Crystal	Symmetry	Case	experiment	Functional	Remark	Result
hafnium tin carbide HfSnC2	Cm	-	-	PET-MAD-S 1.6 (machine-learned potential)	doubtful: the cell and its end members may not have kept one structure	mixing energy relative to SnC and HfC in the P63mc structure 198.3 meV atom⁻¹
magnesium cadmium zinc oxide Mg3CdZn2O6	P3m1	Vac_Zn^{0} center (site 2 of 2), 36-atom cell	-	PBEsol	doubtful: the moment doesn't fit the electron count, so bands are partly filled on this k-mesh	net spin magnetisation per cell 1.539 μ_B; largest local magnetic moment (spin contribution) 0.303 μ_B
niobium tungsten molybdenum sulfide Nb2WMoS8	Pmm2	Sb_Nb center (site 1 of 2), 1 in 8	-	PBE+D3(BJ)	-	average DOS within approximately ±0.4 eV of the Fermi level 0.380 states/eV per atom
technetium(IV) oxide (TcO2)	P21/c	(010) facet, 4.8 Å film	-	r2SCAN	-	average DOS within approximately ±0.2 eV of the Fermi level 0.462 states/eV per atom
vanadium molybdenum nitride VMoN2	P-3m1	(10-10) facet, 4.8 Å film	-	PBE	doubtful: it includes the strain energy of another functional's geometry	surface energy γ 2.01 J/m2
LuNi2B2C	I4/mmm	(100) surface, 6.9 Å film	-	PBEsol	doubtful: it includes the strain energy of another functional's geometry	surface energy γ 2.52 J/m2
CuSSeZn	P3m1	-	-	PBE	-	volume per atom 20.6 Å³/atom
GePd2Si	Pmn21	In_Ge center, 25% In	-	rev-vdW-DF2	-	average DOS within approximately ±0.4 eV of the Fermi level 0.276 states/eV per atom
SeTeZn2	R3m	As_Se center, 1 in 7	-	r2SCAN	-	unit-cell parameter a 4.151 Å; cell length c 20.49 Å; ⟨dNN⟩ (dopant site, 4-fold coordination) 2.397 Å; relative change in volume per atom -0.483 %
ferroelectric PS3Sn	-	S_P^{0} center (site 2 of 2), 40-atom cell	-	r2SCAN	-	average nearest-neighbor outward relaxation at the defect site 0.168 Å; largest displacement of a host atom 0.481 Å
C54 TiGe2	Fddd	(001) surface, 10.9 Å film	-	WC	-	average DOS within approximately ±0.2 eV of the Fermi level 0.747 states/eV per atom
theophrastite (H2NiO2)	-	-	ordered moment 2 μB (beta, brucite type, powder, for Ni, neutron diffraction)	r2SCAN	-	directional harmonic mean hole mass ⟨1/mh*⟩⁻¹ 1.272 m0; largest local magnetic moment (spin contribution) 1.686 μ_B
InGaTe2	P-6m2	neutral Te vacancy (next to 3 Ga), 32-atom cell	-	PBE+D3(BJ)	-	average nearest-neighbor outward relaxation at the defect site 0.846 Å; largest displacement of a host atom 0.879 Å
β-Si3N4	P63/m	Al substituting for Si, 1 in 12	-	mBJ	-	largest local magnetic moment (spin contribution) 0.349 μ_B
GeSi2Sn	Pmm2	Vac_Ge^{0} center, 32-atom cell, from the pure elements	-	PBEsol	-	E_f 2.10 eV
Pt-In-Ga compound PtInGa	F-43m	Sn_Ga center, 1 in 8	-	PET-MAD-S 1.6 (machine-learned potential)	-	energy of substitution 0.10 eV
barium strontium titanium telluride BaSrTi2Te6	P-6m2	-	-	LAK	-	average DOS within approximately ±0.4 eV of the Fermi level 0.392 states/eV per atom
ZrSSe	P-3m1	sheet, 4 layers	-	HSE06	-	CBM depth below vacuum 5.02 eV
AgBiIP	R3m	(11-20) facet, 8.1 Å film	-	r2SCAN	-	CBM depth below vacuum 4.20 eV
V-Mn-Al compound VMn2Al	Fm-3m	Ni_Al center, 12.5% Ni	-	r2SCAN	doubtful	unit-cell parameter a 6.039 Å; ⟨dNN⟩ (dopant site, 8-fold coordination) 2.573 Å; relative change in volume per atom -0.972 %
Ge5Si4Sn	R3m	Vac_Ge^{0} center (site 4 of 5), 30-atom cell	-	GFN1-xTB (tight binding)	-	average DOS within approximately ±0.4 eV of the Fermi level 0.307 states/eV per atom
CuInO2	P3m1	-	-	r²SCAN+SOC	-	average DOS within approximately ±0.2 eV of the Fermi level 0.390 states/eV per atom; mean Fermi speed 1.811 10⁵ m/s
Al2As2GaP	Cm	Cu_i^{0} center, 36-atom cell, from the pure elements	-	r²SCAN+D4	doubtful: it includes the strain energy of another functional's geometry	E_f 2.22 eV
wurtzite zinc(II) sulfide	-	-	band gap 3.91 eV (2H, 2 K, gap at Gamma)	PBE0@PBE	-	calculated band gap 4.00 eV